Calculated properties

crystal  space group  system  theory  remark  result  measured
Os3O6Br5Cl  Fmm2, No. 42  -  vdW-DF-cx  doubtful: it includes the strain energy of another functional's geometry  formation energy -0.9 eV per atom  -
ZnInNO  Pca2_1, No. 29  neutral In on the Zn site, 32-atom supercell, referenced to the pure elements  HSE  doubtful: it includes the strain energy of another functional's geometry  formation energy E_f 1.1 eV  -
SnGeSeTe(010) surface  R3m, No. 160  thickness t = 10.4 Å  HSE  -  ionization potential 4.7 eV  -
Mg3IrCu  Cmcm  (100) surface, 4.4 Å film  HSE  doubtful: it includes the strain energy of another functional's geometry  surface energy σ 1.0 J/m²  -
TiNb4(110) surface  C2/m, No. 12  thickness t = 13.0 Å  r²SCAN+D3(BJ)-ATM  -  surface energy σ 2.7 J/m²  -
Y3RhAl3Sn2  P-62m  (10-10) surface, 6.2 Å film  GGA-PBEsol  -  electron work function 3.6 eV  -
Ga5As3Se3  Pmm2, No. 25  substitutional Ge impurity at the As site (site 1 of 2), 1 out of 12  rVV10  doubtful  net μ_spin per cell 0.443 Bohr magnetons; largest atomic spin magnetic moment 0.064 Bohr magnetons  -
HfZrAsP  P-3m1, No. 164  substitutional Y impurity at the Hf site, 1 out of 8  MS-PBEl  doubtful: it includes the strain energy of another functional's geometry  substitution energy E_sub -0.4 eV  -
LaPd4Zn8  C2/m, No. 12  substitutional Ni impurity at the Zn site (14-fold site), 1 out of 16  SevenNet-l3i5 (machine-learned potential)  -  substitution energy E_sub 0.4 eV  -
BaSi  Pnma, No. 62  -  vdW-DF-cx  -  mean density of states in a window of roughly ±0.2 eV centred on EF 0.295 states/eV per atom  -
Ir5Pd  P-3m1  (10-10) surface, 7.0 Å film  BLYP  -  electron work function 4.7 eV  -
L10 CoPt  P4/mmm, No. 123  substitutional Al impurity at the Co site, 1 out of 16  r²SCAN  -  mean density of states in a window of roughly ±0.4 eV centred on EF 0.752 states/eV per atom; spin polarization near the Fermi level -62.52 %; net μ_spin per cell 36.8 Bohr magnetons; largest atomic spin magnetic moment 2.226 Bohr magnetons  -
Mo5WFe2S8  P1, No. 1  -  GGA-PBEsol  -  formation energy -0.6 eV per atom  -
Co3Ni2Si5(110) surface  P4/mmm, No. 123  thickness t = 5.9 Å  LDA  -  mean density of states in a window of roughly ±0.2 eV centred on EF 0.478 states/eV per atom  -
MgLa2ZrO6(010) surface  P2_1/c, No. 14  thickness t = 8.6 Å  r²SCAN+D3(BJ)  -  surface energy σ 1.5 J/m²  -
CaScCuS3  Cmcm  Sr substituting for Sc, 1 in 6  PET-MAD-S 1.6 (machine-learned potential)  -  substitution energy E_sub 1.3 eV  -
Hf3VSe6Te2  Pm, No. 6  2D slab, 2L  r²SCAN  -  electron work function 5.6 eV  -
Y2C  Fd-3m  (001) surface, 10.2 Å film  r²SCAN+SOC  -  surface energy σ 0.9 J/m²  -
Ag2Se(010) surface  Pnma, No. 62  thickness t = 9.6 Å  GGA-PBEsol  -  ionization potential 5.3 eV  -
LaAlGe  -  (110)-oriented film, ~8 Å thick, outermost Al replaced by In  r²SCAN+rVV10  -  electron work function 3.7 eV  -
TlHfS2F  P21/m  (010) surface, 7.3 Å film  r²SCAN  -  surface energy σ 0.5 J/m²  -
valentinite (Sb2O3)  -  (001) facet, thickness t = 5.4 Å  GGA-PBEsol  -  CBM depth below vacuum 5.5 eV  -
ScAlN2  P3m1  In substituting for Al (site 1 of 2), 1 in 8  LDA  doubtful: it includes the strain energy of another functional's geometry  substitution energy E_sub 3.0 eV  -
In3AsSb2  P1, No. 1  substitutional Ga impurity at the In site (next to 3 As, 2 In and 1 Sb), 1 out of 18  HSE  -  mean density of states in a window of roughly ±0.4 eV centred on EF 0.291 states/eV per atom  -
Mn2Fe2Co  I4/mmm, No. 139  neutral Co on the Fe site, supercell of 25 atoms  r²SCAN  -  mean density of states in a window of roughly ±0.4 eV centred on EF 0.547 states/eV per atom; spin polarization near the Fermi level 29.50 %; net μ_spin per cell 49.41 Bohr magnetons; largest atomic spin magnetic moment 3.099 Bohr magnetons  -
Na2Ta2SeS3(11-20) surface  P3m1, No. 156  thickness t = 8.5 Å  r²SCAN  doubtful: it includes the strain energy of another functional's geometry  surface energy σ 1.1 J/m²  -
U3Au3Sn4  I-43d, No. 220  neutral Sn vacancy, supercell of 40 atoms  GGA-PBEsol  not the ground state  mean outward relaxation of the nearest neighbours around the defect -0.144 Å; greatest distance moved by any host atom 0.145 Å  -
Zn3RuOs2F18  P3  -  GGA-PBEsol  -  computed band gap 0.0 eV  -
Pd9Cu2Zn  P4/mmm, No. 123  neutral H in an interstitial position, 48-atom supercell, referenced to the pure elements  r²SCAN  -  formation energy E_f 0.0 eV  -
Nb3Mo4  R-3  Ta substituting for Nb, 8.33% Ta  GGA-PBEsol  -  mean density of states in a window of roughly ±0.4 eV centred on EF 0.616 states/eV per atom  -
PbCdBr2I2  C2/m, No. 12  2D slab, 1L  r²SCAN+D3(BJ)  -  formation energy -1.0 eV per atom  -
Y3Pd  Pnma  (100) surface, 10.4 Å film  HSE  -  computed band gap 0.0 eV  bulk Y3Pd (Pnma): band gap 0 eV (metallic, no gap)